First-principles data

Crystal & Symmetry & System & Theory & Remark & Result & experiment \\
\hline
Rh$_7$W & Fm$\bar{3}$m, no. 225 & - & r2SCAN & - & density of states within about 0.2 eV of the Fermi energy 0.891 states/eV per atom; Voigt–Reuss–Hill shear modulus 167.6 GPa; modulus of elasticity (Hill average) 422.9 GPa; elastic stiffness constant C$_{11}$ 463.8 GPa; elastic stiffness constant C$_{12}$ 211.9 GPa; elastic stiffness constant C$_{44}$ 202.9 GPa & - \\
In$_3$Pd$_2$ & P$\bar{3}$m1, no. 164 & -2.4% biaxial strain in the (0001) plane & rSCAN & - & density of states within about 0.2 eV of the Fermi energy 0.257 states/eV per atom & - \\
ordered SrSe$_{0.25}$Te$_{0.75}$ & Cmmm, no. 65 & -1.2% uniaxial strain along [100] & PBEsol+D3 & - & calculated E$_g$ (direct) 1.694 eV & - \\
PbAlTi$_6$ & P$\bar{6}$m2, no. 187 & - & PBEsol & - & ΔE$_f$ -0.18 eV/atom & - \\
ordered Cd$_{0.25}$Hg$_{0.25}$Zn$_{0.5}$S & Fmm2, no. 42 & - & r2SCAN & - & volume 22.5 Å³/atom & - \\
SiSbTe3 & Cm & Cm ordered phase, 63% dissimilar pairs & vdW-DF-cx & doubtful: it includes the strain energy of another functional's geometry & configurational energy relative to the ordered Cm structure containing 33% unlike pairs -4.543 meV atom⁻¹ & - \\
MgGeTl$_2$In$_2$O$_8$ & Cm, no. 8 & - & DD-r2SCANH & - & calculated band gap 1.84 eV & - \\
MoGd$_2$O$_6$ & I$\bar{4}$2m, no. 121 & - & PBEsol & - & max. atomic spin moment m$_s$ 6.783 μB & - \\
Ir$_5$Ti & F$\bar{4}$3m, no. 216 & on the lattice of TiCo5 & SevenNet-l3i5 (machine-learned potential) & - & elastic stiffness constant C$_{11}$ -137.1 GPa; elastic stiffness constant C$_{12}$ -243.4 GPa; elastic stiffness constant C$_{44}$ 34.70 GPa & - \\
Zr2SiGeO8 & Pmma & - & N12 & - & electron band mass 0.53 m_0 & - \\
Ti2Cl3Br3 & Amm2 & +1.5% biaxial strain in the (010) plane & HSE06+D3(BJ) & - & calculated band gap 1.61 eV & - \\
Cr$_5$Nb$_3$C$_4$ & P4mm, no. 99 & spins ferromagnetic & optPBE-vdW & - & total magnetic moment per atom 0.16 μB/atom & - \\
Ga$_2$La & P6/mmm, no. 191 & -2.4% biaxial strain in the (11-20) plane & PBEsol & without LO-TO splitting & maximum zone-center phonon frequency (no LO-TO splitting) 262 cm-1 & - \\
Ti4Mo3 & I4/mmm & - & PET-OMat-S (machine-learned potential) & - & ΔE$_f$ -0.06 eV/atom & - \\
ordered Mg$_{1.5}$Zn$_{0.5}$Au & Cmmm, no. 65 & -2% uniaxial strain along [010] & PBEsol & - & total energy per atom referenced to zero strain 1.971 meV atom⁻¹; axial stress under uniaxial loading (tensile positive) -1.683 GPa & - \\
ordered Hf$_{0.5}$Zr$_{0.25}$Ti$_{0.25}$O$_2$ & C2/m, no. 12 & +1.5% biaxial strain in the (001) plane & HSE06 & - & calculated band gap 4.10 eV & - \\
Cs2KAg3O6 & C2/m & - & MACE-MPA-0 (machine-learned potential) & - & volume 20.5 Å³/atom & - \\
C4H9NO4Se & Pc & - & TM & - & calculated E$_g$ (direct) 4.048 eV & - \\
Ni$_6$PdIr$_2$Fe$_3$ & Pmm2, no. 25 & - & GAM & - & total magnetic moment per atom 1.22 μB/atom & - \\
GaZnSiN$_3$ & Cc, no. 9 & - & SCAN+rVV10 & - & strong-absorption edge at α = 10 × 10⁴ cm⁻¹ 4.853 eV; R at 589 nm 15.26 %; refractive index at 589 nm 2.282; k at 589 nm 0.000; refractive index at 193 nm 2.742; k at 193 nm 0.982 & - \\
Cu$_6$GeO$_8$ & Fm$\bar{3}$m, no. 225 & at 6 GPa & AM05 & - & volume 11.9 Å³/atom & - \\
SbSeI & P63mc & - & LDA & - & calculated E$_g$ (direct) 1.108 eV & - \\
Bi$_2$Ba$_4$S & I4/mmm, no. 139 & at 4.5 GPa & PBEsol & doubtful: the gap is so narrow that the bands may be inverted & hole conductivity effective mass (directional harmonic mean) 0.408 m_0 & - \\
Pd$_2$Ni$_2$Fe$_7$Re$_3$ & P4mm, no. 99 & on the lattice of Mn3Fe7Ni2Pd2 & r2SCAN & - & density of states within about 0.4 eV of the Fermi energy 0.752 states/eV per atom; DOS spin polarization near E$_F$ -40.00 %; max. atomic spin moment m$_s$ 2.904 μB & - \\
Zr$_5$S$_4$ & I4/m, no. 87 & at 10 GPa & r2SCAN & - & a 9.861 Å; c-axis lattice parameter 3.477 Å; density 5.740 g/cm3; average nearest-neighbor distance ⟨d$_{NN}$⟩ 2.607 Å; min. S–1NN distance 2.595 Å; first-shell S bond distance (max.) 2.706 Å & - \\
MoPd3 & R-3m & - & HSEsol & - & volume 14.5 Å³/atom & - \\
ordered In$_{0.5}$Ga$_{0.5}$N & R3m, no. 160 & +2.4% shear strain between [11-20] and [1-100] & r2SCAN & - & calculated E$_g$ (direct) 0.459 eV & In0.5Ga0.5N (alloy, wurtzite, P63mc): band gap 1.75 eV (film, 295 K, optical absorption) \\
Pb5SSe4 & C2/m & +2% biaxial strain in the (001) plane & PET-MAD-S 1.6 (machine-learned potential) & - & total energy per atom referenced to zero strain 5.796 meV atom⁻¹; half-trace of the in-plane stress tensor (compression negative) 1.582 GPa & - \\
PtLi & Pmmn & - & PBEsol & - & volume 14.0 Å³/atom & PtLi (P-6m2): volume 13.62 Å³/atom (diffraction) \\
NiCuYBaO$_5$ & P4mm, no. 99 & - & vdW-DF & - & calculated band gap 0.00 eV & - \\
ReSTe & F$\bar{4}$3m, no. 216 & +1% biaxial strain in the (111) plane & r2SCAN & doubtful: the gap is so narrow that the bands may be crossed or inverted & calculated E$_g$ (direct) 0.641 eV & - \\
CdAl$_5$ & Pmma, no. 51 & on the lattice of Al5Zn & rev-vdW-DF2 & - & density of states within about 0.4 eV of the Fermi energy 0.353 states/eV per atom & - \\